[DFT (r2SCAN)] Pb₂STe in R3̄m, no. 166, +1.5% equibiaxial strain in (0001): V/N = 30.9 Å³/atom
[GFN1-xTB (tight binding)] GeN₄Si₂ in Pm, no. 6, -0.8% equibiaxial strain in (100): V/N = 11.7 Å³/atom
[PET-OMat-S (machine-learned potential)] AlAsBiP in P3m1, no. 156: V/N = 28.3 Å³/atom
[CHGNet 0.3.0+D3(BJ) (machine-learned potential)] Y2O2Te in I4/mmm: V/N = 18.7 Å³/atom
[DFT (LDA)] 3R-Se₂Ta: V/N = 20.6 Å³/atom; vs experimental value: Se2Ta (P63/mmc): volume 21.58 Å³/atom (diffraction)
[MACE-MPA-0+D3(BJ) (machine-learned potential)] beta-cristobalite SiO2 in I-42d: V/N = 14.8 Å³/atom; vs experimental value: SiO2 (P3221): volume 12.58 Å³/atom (298 K, diffraction)
[PET-MAD-S 1.6 (machine-learned potential)] CN₄Nb₅ in R3̄m, no. 166, pressure: 5 GPa: V/N = 10.8 Å³/atom
[DFT (PBEsol)] spinel LiTi2O4 in Fd-3m, +0.75% biaxial strain in the (001) plane: V/N = 10.5 Å³/atom; vs experimental value: unstrained LiTi2O4 (Fd-3m): volume 10.55 Å³/atom (diffraction)
[DFT (PBEsol)] scandium aluminum oxide ScAlO₃ in R3m, no. 160: V/N = 10.4 Å³/atom; vs experimental value: ScAlO3 (Pnma): volume 9.30 Å³/atom (283 K, diffraction)
[MACE-MPA-0+D3(BJ) (machine-learned potential)] bismuth indium tantalum selenide BiInTa₂Se₈ in P2, no. 3, pressure: 1.5 GPa: V/N = 23.8 Å³/atom
[DFT (LDA)] strontium silver silicide SrAg₂Si₂ in I4/mmm, no. 139, pressure: 4 GPa: V/N = 18.4 Å³/atom; vs experimental value: SrAg2Si2 (I4/mmm) at ambient pressure: volume 20.11 Å³/atom (diffraction)
[PET-OMat-S (machine-learned potential)] Cd₂SSe in P4/mmm, no. 123, input geometry: Pmm2, No. 25: V/N = 22.3 Å³/atom
[PET-OMat-S (machine-learned potential)] GaAl₂ intermetallic in I4/mmm, no. 139, ε_[100] = +0.8%, uniaxial: V/N = 17.1 Å³/atom
[r²SCAN+D3(BJ)] Br₂F₂Sn in Cmmm, no. 65, -1.2% equibiaxial strain in (010): V/N = 27.0 Å³/atom
[PET-OMat-S (machine-learned potential)] AsGaInP in R3m, no. 160, +1% equibiaxial strain in (0001): V/N = 25.5 Å³/atom
[GFN1-xTB (tight binding)] ZrPt2Se6 in P-3m1, +1.2% biaxial strain in the (0001) plane (remark: doubtful: it relaxed to a cell whose proportions differ from the given one's by over 8%): V/N = 20.4 Å³/atom